RbLuSe2 (space group R-3m), +6.75% shear strain between [11-20] and [1-100] / PBE (remark: without LO-TO splitting) / top zone-centre optical mode 171 cm^-1
Ga₃ScAl₂N₆ (space group P31m), +0.5% (0001) biaxial strain / PBE / calculated electronic band gap 2.68 eV
HfSe₂ (space group P4₂/nmc) / PW91 / calculated minimum direct energy gap 0.254 eV; vs experiment: HfSe2 (1T, P-3m1): smallest direct gap = 2.02 eV (reflectivity)
Li₂Sn₂O₅ (space group Ccc2), under uniaxial strain of +1% in the [010] direction / MACE-MPA-0 (machine-learned potential) / strain energy Es 0.303 meV/atom / uniaxial stress σ (positive in tension) 0.629 GPa
Ga₄B₃P₇ (space group Cm) / LDA (remark: doubtful: it includes the strain energy of another functional's geometry) / heat of formation -0.24 eV/atom
Li₄PCl (space group R3̄m) / revPBE+D3(BJ) / CBM effective mass 0.37 m_0
SnCd3Se2Te2 (space group C2/m) / MACE-MPA-0 (machine-learned potential) / compression modulus 32 GPa
In₃Ga₂Al₂P₇ (space group R3m), +2.4% (101̄0) biaxial strain / PBE / hole effective mass (harmonic mean over directions) 0.223 m_0